DFT results

## LaAcCs₂SeS₃ [Pm]
DFT (r2SCAN) results
static dielectric constant: 12

## RbKAu2C4 [I4/mmm]
DFT (r2SCAN) results
static dielectric constant: 8

## YK₂SbTe₄ [P2/m]
DFT (r2SCAN) results
static dielectric constant: 31

## Al₂CO [I4̄2d]
DFT-PBEsol results
static dielectric constant: 12

## MgSiN₂ [Cm]
DFT (r2SCAN) results
static dielectric constant: 8
experimental value: MgSiN2 (Pna21): static permittivity 9.5 (powder)

## Ca₂SrBaO₂Te₂ [P3m1], +1.2% (0001) biaxial strain
DFT (r2SCAN) results
static dielectric constant: 13

## cubic MgO₂, -1.5% (001) biaxial strain
DFT (r2SCAN) results
static dielectric constant: 6

## TaBa₂RbO₅ [Immm]
DFT (r2SCAN) results
remark: doubtful: two programs disagree under PBEsol
static dielectric constant: 36

## BeO2 [Pa-3], +2% biaxial strain in the (001) plane, other dimensions held
DFT (r2SCAN) results
static dielectric constant: 21

## InAlN₂ [P4̄m2]
N12 results
remark: doubtful
static dielectric constant: 11

## Zn₂CdMg₂Se₅ [R3m], +0.5% (0001) biaxial strain
DFT (r2SCAN) results
static dielectric constant: 9

## Zn3Ga2Se6 [R3], +2% uniaxial strain along [0001], other dimensions held
DFT-PBEsol results
remark: doubtful
static dielectric constant: 11

## KCl₂F [P4/mmm], keeping the RbCl₂F lattice
DFT-PBEsol results
remark: doubtful: two programs disagree under PBEsol
static dielectric constant: 20

## chalcopyrite CuBSe₂
DFT-PBEsol results
static dielectric constant: 11

## AuBa₂O₂F [R3̄m]
DFT-PBEsol results
static dielectric constant: 14

## SrZnOTe [Cmc21]
DFT-PBEsol results
static dielectric constant: 12

## Ga₄Te₃Se₃ [P1], at p = 6 GPa
DFT-PBEsol results
remark: doubtful
static dielectric constant: 16

## SnGaAgO₄ [I4̄], keeping the AgScSnO₄ lattice
DFT (r2SCAN) results
static dielectric constant: 9

## CdBaOPo [P6₃mc], +0.75% (101̄0) biaxial strain
DFT-PBEsol results
remark: doubtful
static dielectric constant: 15

## PInO3 [Cmc21]
DFT (r2SCAN) results
static dielectric constant: 11

## SrCa2Te3 [P-3m1]
GAM results
static dielectric constant: 15

## Al₃In₂As₃P₂ [R3m]
DFT (r2SCAN) results
static dielectric constant: 11

## Ca3SbCl3 [Pm-3m]
DFT-PBEsol results
static dielectric constant: 20

## Al3GaSi2O10 [Pnn2]
DFT (r2SCAN) results
static dielectric constant: 8